Computed values

At the GGA-PBE level, Zn$_{6}$S$_{5}$Se (P3m1) ((0001) in-plane biaxial strain of -3%, no out-of-plane cell relaxation) shows a conduction-band effective mass of 0.18 m₀.
According to MACE-MPA-0 (machine-learned potential), CuCoAl$_{2}$ (P4/mmm) (ε_[110] = +2.4%, uniaxial) has an atomic volume of 12.4 A^3/atom.
According to GFN1-xTB (tight binding), SnSi$_{5}$ (P3m1) has an atomic volume of 23.4 A^3/atom.
At the PET-OMat-S (machine-learned potential) level, CrZrN$_{2}$ (P4/mmm) shows a softest optical mode frequency at q = 0 (negative if unstable) of 130.4 cm-1.
At the GGA-PBEsol level, orthorhombic indium monosulfide (initially P21/c) shows a G$_{VRH}$ of 20.65 GPa, a Young's modulus (Voigt–Reuss–Hill average) of 51.36 GPa, an E − E(Pnnm) of -0.04 meV/atom, a ν (Hill average) of 0.244 and a longitudinal sound velocity v$_{l}$ (polycrystalline) of 3.393 km/s.
According to GGA-PBE, hafnium dioxide (HfO$_{2}$) (Pbca) (+2.4% biaxial strain parallel to (001)) has an a-axis lattice constant of 5.297 Å, a cell parameter along the b axis of 5.444 Å, a c of 10.02 Å, a ρ of 9.674 g/cm^3, an average nearest-neighbour interatomic distance of 2.106 Å and a minimum first-shell distance around Hf of 2.060 Å. In the lab, HfO2 (Pbca) shows a = 5.06, b = 10.017, c = 5.228 Å (diffraction, on the paper's own axes). In the lab, unstrained HfO2 (phase not stated) shows a density of 10.2 g/cm³.
According to GGA-PBE, AlCo$_{2}$Mo (Fm-3m) (ε_[001] = +1.5%, uniaxial) has a density of electronic states g(E) within roughly 0.2 eV on either side of the Fermi level of 0.885 states/eV per atom, an average Fermi velocity of 2.444 10⁵ m/s, a spin polarization near the Fermi level of 23.35 % and a highest spin moment of any atom of 1.123 μ_B.
At the GGA-PBE level, MoK$_{2}$Cl$_{3}$Br$_{3}$ (R3m) (ε_[0001] = -2.25%, uniaxial) shows a net magnetic moment μ of 0.22 μB/atom.
At the GGA-PBEsol level, δ-TiH2 (Fm-3m) shows an atomic volume of 7.0 A^3/atom. Experiment gives it a volume of 7.42 Å³/atom (diffraction).
At the WC level, MgPbSeTe (P3m1) shows an atomic volume of 34.2 A^3/atom.
According to GGA-PBE, lanthanum scandate (LaScO$_{3}$) (C2/m) (at 3 GPa) (remark: doubtful) has a conduction-band effective mass of 1.56 m₀.
At the HSE level, Ba2 O6 Ru1 V1 (P4/mmm) (+3.6% shear strain between [100] and [001]) (remark: doubtful) shows a computed VBM–CBM gap of 0.00 eV.
At the LDA level, Mn2SSe (P4mm) shows a density of electronic states g(E) within roughly 0.2 eV on either side of the Fermi level of 0.721 states/eV per atom, an average Fermi velocity of 2.491 10⁵ m/s, a spin polarization near the Fermi level of -5.98 % and a highest spin moment of any atom of 1.265 μ_B.
At the PET-OMAD-S (machine-learned potential) level, AlNbTiC (P-6m2) (+1.6% biaxial strain parallel to (0001)) shows an atomic volume of 14.2 A^3/atom.
At the PET-MAD-S 1.6 (machine-learned potential) level, SiGe (R3m) (-0.5% biaxial strain in the (0001) plane) shows a strain energy per atom of 0.623 meV/atom and an average in-plane stress (σ$_{xx}$ + σ$_{yy}$)/2 (tensile > 0) of -0.919 GPa.
At the SCAN level, MnFeAl2 (P4/mmm) shows a net magnetic moment μ of 1.18 μB/atom. When MnFeAl2 (alloy, Pm-3m) is measured, the saturation moment per atom is 0.44 μB (2 K, SQUID).
According to GGA-PBE, Bi$_{6}$Cd$_{8}$NaCs (Pmmm) (+1.5% biaxial strain parallel to (001)) has an a-axis lattice constant of 4.982 Å, a cell parameter along the b axis of 9.928 Å, a c of 10.93 Å, a ρ of 7.094 g/cm^3, an average nearest-neighbour interatomic distance of 3.150 Å and a minimum first-shell distance around Cs of 4.022 Å.
According to GGA-PBEsol, NbVLi$_{2}$O$_{6}$ (R-3) has a softest optical mode frequency at q = 0 (negative if unstable) of -324.3 cm-1.
At the GGA-PBE level, CPb$_{3}$ (P-4m2) ((001) in-plane biaxial strain of +3%, no out-of-plane cell relaxation) shows a density of electronic states g(E) within roughly 0.2 eV on either side of the Fermi level of 0.592 states/eV per atom, an average Fermi velocity of 6.093 10⁵ m/s and an average in-plane stress (σ$_{xx}$ + σ$_{yy}$)/2 (tensile > 0) of 2.139 GPa.
According to GGA-PBEsol, tantalum metal (Ta) (Im-3m) has an atomic volume of 17.7 A^3/atom. In experiments on it, the volume is 18.06 Å³/atom (diffraction).
At the SCAN level, h-boron nitride (ε_[11-20] = +0.8%, uniaxial) shows a computed direct band gap of 4.006 eV. In experiments on BN (hexagonal (h-BN), P63/mmc), the smallest direct gap is 6.4 eV (film, 300 K, photocurrent spectroscopy).
According to GGA-PBE, Ni$_{2}$CoIrSi$_{4}$ (Pm) (+1.5% biaxial strain parallel to (001)) has a density of electronic states g(E) within roughly 0.2 eV on either side of the Fermi level of 0.384 states/eV per atom, a strain energy per atom of 5.537 meV/atom and an average in-plane stress (σ$_{xx}$ + σ$_{yy}$)/2 (tensile > 0) of 4.401 GPa.
According to r²SCAN, BiAlCa$_{4}$ (P4mm) has a density of electronic states g(E) within roughly 0.2 eV on either side of the Fermi level of 0.668 states/eV per atom.
At the r²SCAN level, TaTiZr$_{2}$Si$_{4}$ (Pmm2) shows a density of electronic states g(E) within roughly 0.2 eV on either side of the Fermi level of 0.413 states/eV per atom.